crystal	symmetry	case	method	mean atomic volume [Å^3/atom]	experiment
Sn3GeSi2N8	Pm	biaxial ε_∥ = +1.5%, (100) plane	r2SCAN	14	-
TaNbRu2	P4/mmm	-	PBEsol	15	-
In2GaP3	Imm2	-	PBEsol	24	-
SrCaRu2O6	I-42m	-2.4% biaxial strain in the (001) plane	MACE-MPA-0 (machine-learned potential)	12	-
TlI	Fm-3m	-	rSCAN	44	TlI (Pm-3m): volume 36.99 Å³/atom (diffraction)
Y3Sc4InN8	Pmmm	-	PET-OMat-S (machine-learned potential)	13	-
HfTiIr2Si4	Pm	at 1.5 gigapascals	PBEsol	14	-
Ga3AlP4	Cm	-1% biaxial strain in the (010) plane	r2SCAN	20	-
Sn2Si	Imma	+0.5% uniaxial strain along [010]	vdW-DF	33	-
Zr3TiO8	Amm2	-1% uniaxial strain along [100]	PBE	11	-
GeSiO4	C2/m	at 1.5 gigapascals	rigid-ion Morse (force field)	9	-
trigonal Se	P3_221	biaxial ε_∥ = -3.6%, (0001) plane	LDA	22	unstrained Se (P3121): volume 26.10 Å³/atom (diffraction)